Within r2SCAN, WZn3O5 (Cmc21, No. 36) is found to have a calculated band gap of 0.71 eV. Within r2SCAN+U, CrGa2O5 (C2/m, No. 12) is found to have a calculated band gap of 0.00 eV. Zn4Mn4Ba3As4Te5 (P42/mmc, No. 131) was studied in HSE06, where its calculated band gap equals 1.22 eV. SnLiPS (Pca21, No. 29) was studied in HSE06, where its calculated band gap equals 2.70 eV. Within r2SCAN+rVV10, VIrBi2Te6 (R3, No. 146) is found to have a calculated band gap of 0.00 eV. K9MnGa4O10(OH)4F4 (C222) was studied in HSE06, where its calculated band gap equals 1.17 eV. Within r2SCAN+rVV10, VCu3S3 (Imm2, No. 44) is found to have a calculated band gap of 0.00 eV. AlGaInMnO6 (P31m, No. 157) was studied in HSE06, where its calculated band gap equals 1.89 eV. Within r2SCAN, CoRh (P63/mmc) is found to have a calculated band gap of 0.00 eV. Within r2SCAN+rVV10, Sc2SiSe5 (C2/m, No. 12) is found to have a calculated band gap of 1.33 eV. SnGaCuGeAs4 (I-4, No. 82) was studied in HSE06 with spin-orbit coupling, where its calculated band gap equals 0.13 eV. Hf2ZnCaN4 (P2/m, No. 10) was studied in r2SCAN, where its calculated band gap equals 1.47 eV. Within r2SCAN, Nb3ZrC4 (R-3m, No. 166) is found to have a calculated band gap of 0.00 eV. PbF2 (P-62m) was studied in r2SCAN, where its calculated band gap equals 3.64 eV. When PbF2 (Fm-3m) is measured, the band gap is 5.84 eV (298 K, reflectance). SrBS3 (P-1, No. 2) (no spin) was studied in r2SCAN, where its calculated band gap equals 2.04 eV. Within r2SCAN, InW3 (Cmcm, No. 63) is found to have a calculated band gap of 0.00 eV.